DFT results

MgGeN2 in R-3m by r²SCAN => average ε_∞ 5.781, orientationally averaged refractive index in the long-wavelength limit 2.404, birefringence Δn (n_e − n_o) -0.196
BiAuCs2I6 in P4/mmm by PBE => volume per atom 46.9 A^3/atom
Al3GaB2As6 in Cm, -1.5% biaxial strain in the (001) plane by rSCAN => theoretical lowest direct band-gap energy E_dir 0.616 eV
SrCdO2 in R-3m by RPBE => theoretical band gap 2.04 eV
ScAlB2N4 in P1, P1 order with 56% unlike pairs by PBEsol (remark: doubtful: the cells may differ in a second way, such as a distortion that only some of them made, so their differences needn't come from the stated change) => volume per atom 10.8 A^3/atom
AlLuO3 in I4/mcm by SevenNet-0+D3(BJ) (machine-learned potential) => volume per atom 9.8 A^3/atom
Nb2SiC in P4/mmm, +1% biaxial strain in the (001) plane by r²SCAN => DOS within ~0.2 eV of E_F 0.510 states/eV per atom, Fermi velocity averaged over the Fermi surface 5.962 10⁵ m/s
W2Mo5 in C2/m, -1.5% uniaxial strain along [001], other dimensions held by PBEsol => theoretical band gap 0.00 eV
ScPb2SbO6 in P4/mmm by MACE-MPA-0 (machine-learned potential) => elastic tensor component C44 77.96 GPa, Poisson's ratio (Voigt–Reuss–Hill average) 0.265, longitudinal wave velocity of the polycrystalline aggregate 5.524 km s⁻¹, v_t (polycrystal) 3.122 km s⁻¹, Debye characteristic temperature from elastic data 430.6 K
MoSSe in P63mc, +1.6% uniaxial strain along [1-100] by PET-OMat-S+D3(BJ) (machine-learned potential) (remark: without LO-TO splitting) => ω_max(Γ) 437 1/cm [measured: MoSSe (Janus 2H-type monolayer, P3m1): highest zone-centre phonon = 444 cm⁻¹ (monolayer, 10 K, Raman)]
VTi3O8 in Cm by PET-OMat-S (machine-learned potential) => lowest optical phonon frequency at Γ (imaginary shown as negative) 122.4 1/cm
Mo3TaSe8 in Imm2, +0.5% biaxial strain in the (010) plane by PBE+D3(BJ) => volume per atom 20.2 A^3/atom